Computed values

| compound | symmetry | case | experimental value | method | mean atomic volume [Å^3/atom] |
|---|---|---|---|---|---|
| CaTe₂Br | P3̄m1, trigonal | - | - | r2SCAN+rVV10 | 32 |
| AgVO3 | R3c | - | AgVO3 (C2/c): volume 14.08 Å³/atom (diffraction) | r2SCAN+rVV10 | 11 |
| calcium hexafluoroplumbate | R3̄, rhombohedral | - | - | r2SCAN+rVV10 | 15 |
| AgRa₂TlTe₄ | I4̄2m, tetragonal | - | - | r²SCAN | 36 |
| Zr2AsTe2 | R-3m | - | - | r2SCAN+rVV10 | 26 |
| Hg3ZrTe2Br6 | P63mc | no spin | - | r2SCAN+rVV10 | 34 |
| Hg₅Mg₄Na₂ | Ibam, orthorhombic | - | - | r²SCAN | 23 |
| CoLa₃ | P6̄m2, hexagonal | - | - | r2SCAN+rVV10 | 30 |
| SnHfN₂ | R3m, rhombohedral | - | - | r²SCAN | 16 |
| 2H-CuYO₂ | - | - | - | HSE | 15 |
| InPdPr | P6̄2m, hexagonal | - | - | r2SCAN+rVV10 | 23 |
| β-lithium metatitanate | C2/c, monoclinic | - | volume 8.86 Å³/atom (diffraction) | r2SCAN+rVV10 | 9 |